formula; space group; case; functional; remark; result; measured
cubic ordered Mn3Al0.5Ga0.5C; Fm-3m; no spin; optB88-vdW; doubtful: it includes the strain energy of another functional's geometry; energy relative to the FM-initialized state 139.2 meV per Mn atom; -
tetragonal sodium tin oxide Na2Sn2O5; P4/mmm; -; SevenNet-l3i5 (machine-learned potential); without LO-TO splitting; highest phonon wavenumber at q = 0 (without LO–TO splitting) 721 cm-1; -
tetragonal niobium oxide NbO2; I41/amd; -; DFT (r2SCAN); -; "cell parameter a 4.014 Å; lattice parameter c 8.800 Å; mass density 5.851 g/cc; mean nearest-neighbor separation 2.008 Å; shortest Nb–X distance (X in the first shell) 2.008 Å; maximum distance from Nb to its first-shell neighbors 2.149 Å"; NbO2 (tetragonal, I41/a): density = 5.9 g/cm³ (theoretical density)
orthorhombic yttrium indium nitride Y4InN5; Immm; -; PET-OMat-S (machine-learned potential); -; bulk modulus B0 149 GPa; -
rhombohedral bismuth sulfide Bi2S3; R-3m; -; PBE+D3(BJ); -; volume 25.5 Å³ per atom; Bi2S3 (Pnma): volume = 25.36 Å³/atom (diffraction)
orthorhombic ordered Ge0.375Si0.625; Amm2; +1% biaxial strain in the (100) plane; DFT (PBEsol); -; volume 21.3 Å³ per atom; -
h-BN; P63/mmc; -; rSCAN; -; calculated VBM–CBM gap 4.11 eV; band gap = 6.0 eV (hexagonal, direct)
trigonal BaMn2SbBi; P3m1; -; RPBE; -; net magnetization 0.00 Bohr magnetons per atom; -
cubic ordered HgTe0.75Se0.25; P-43m; +0.8% uniaxial strain along [110]; DFT (LDA); -; "E_strain 0.209 meV per atom; tension-positive uniaxial stress 0.300 GPa"; -
orthorhombic SiC; Imm2; -; RPBE; -; calculated VBM–CBM gap 0.35 eV; "SiC (3C): band gap = 2.3 eV (indirect; same value listed for 0 K and room temperature)"
orthorhombic Zr3N2O3; Cmcm; -; DFT (PBEsol); -; volume 14.1 Å³ per atom; -
CuIn2Te4; I-4; +2% biaxial strain in the (100) plane, other dimensions held; MACE-MPA-0 (machine-learned potential); -; "E_strain 3.804 meV per atom; average in-plane normal stress (+ tensile, − compressive) 0.856 GPa"; -